First-principles data

## MgSiAs₂ (magnesium silicon arsenide) (No. 166), +1% isotropic strain within the (0001) plane
WC results
density of states within about 0.2 eV of the Fermi energy: 0.432 states/eV per atom
⟨v_F⟩: 6.196 10⁵ m/s

## ZrSn₃S₄Se₄ (No. 156), +2.4% isotropic strain within the (0001) plane
PBE+D3(BJ) results
electron effective mass: 0.52 m0

## CaZn2P2 (P-3m1), +3% biaxial strain in the (10-10) plane
PBE0 results
calculated energy band gap: 1.87 eV

## Ge₂Sb₂Te₅ (GST) (No. 8), -2% isotropic strain within the (001) plane
MACE-MPA-0 (machine-learned potential) results
E(ε) − E(0): 5.803 meV/atom
mean in-plane stress σ_∥ (positive = tensile): -1.458 GPa

## SbAuS3 (C2/c)
DFT-PBE results
average Sb-site bond length (6 nearest neighbors): 2.814 angstrom

## Ge2ZrTiO6 (P4/mmm)
DFT-r2SCAN results
remark: doubtful: it includes the strain energy of another functional's geometry
enthalpy of formation: -2.14 eV atom⁻¹

## β-SrCN2 (R-3m)
DFT-r2SCAN results
crystal density: 3.072 g/cc
mean nearest-neighbour distance: 1.582 angstrom
unit cell dimension a: 3.975 angstrom
length of lattice vector c: 15.13 angstrom
average Sr-site bond length (6 nearest neighbors): 2.632 angstrom
experiment: a = 3.973, c = 15.028 Å (293 K, diffraction)

## Pb₂FeO₃F (No. 129)
PBE+U results
mean atomic volume: 15.0 A^3/atom

## ordered MoS₁.₅Se₀.₅ (No. 44), +1.5% isotropic strain within the (001) plane
PBE+D3(BJ) results
unit cell dimension a: 3.227 angstrom
unit-cell edge length b: 24.90 angstrom
length of lattice vector c: 5.480 angstrom
crystal density: 5.535 g/cc
mean nearest-neighbour distance: 2.418 angstrom
minimum first-shell distance around S: 2.387 angstrom

## MoCo₂B₄ (No. 71), -3% isotropic strain within the (010) plane
vdW-DF-cx results
density of states within about 0.2 eV of the Fermi energy: 0.258 states/eV per atom
E(ε) − E(0): 31.20 meV/atom
mean in-plane stress σ_∥ (positive = tensile): -21.54 GPa

## Ag₃Cu₃Sn₂ (No. 6), +3% isotropic strain within the (001) plane
DFT-PBEsol results
density of states within about 0.2 eV of the Fermi energy: 0.297 states/eV per atom
mean in-plane stress σ_∥ (positive = tensile): 4.579 GPa

## TaW (No. 65)
PET-OMAD-S (machine-learned potential) results
remark: without LO-TO splitting
highest phonon wavenumber at q = 0 (without LO–TO splitting): 193 cm⁻¹